Calculated properties

zirconium antimonide (Zr5Sb3) (space group P6_3/mcm, #193); r2SCAN+rVV10; calculated E_g: 0.00 eV; vs lab value: band gap = 0 eV (metallic, no gap)